Calculated properties

Compound, Space group, System, Functional, Computed band gap [eV], experimental value
ordered In0.5Ga0.5As, #166, -, hybrid DFT (HSE06), 0.00, "In0.5Ga0.5As (alloy): band gap 0.8 eV (polycrystal, 100 K, direct, n = 5e16 to 2.5e18 cm-3, photoconductivity)"
NbW4Mo, #12, -, DFT (PBEsol), 0.00, -
Ba2YTaO6, #123, -, TPSS, 0.76, "Ba2YTaO6 (Fm-3m): band gap 4.6 eV (powder, diffuse reflectance)"
GdHgGa, #194, "ε_[1-100] = +2%, uniaxial", DFT (PBEsol), 0.00, -
Y4CNS2, P2/m, -0.8% biaxial strain in the (001) plane, HSE03, 0.00, -
XeF2, #139, at 4 GPa, DFT-LDA, 2.31, -
chalcopyrite CdSiAs2, I-42d, at 2 GPa, hybrid DFT (HSE06), 1.68, CdSiAs2 (I-42d) at ambient pressure: band gap 1.6 eV
PbHOBr, #186, -, hybrid DFT (HSE06), 3.94, -